First-principles data

1. K2CuC2O6 (Fdd2, #43), at 9 GPa: DFT-r2SCAN lattice parameter a 10.67 angstrom, cell length b 17.83 angstrom, c-axis lattice parameter 5.379 angstrom, theoretical density 3.399 g/cm³, average nearest-neighbour interatomic distance 1.563 angstrom, distance from oxygen to the closest atom in its first coordination shell 1.248 angstrom [lab value: K2CuC2O6 (Fdd2) at ambient pressure: density 2.79 g/cm³ (single crystal); K2CuC2O6 (Fdd2): a = 11.425, b = 17.658, c = 6.154 Å (diffraction, on the paper's own axes)]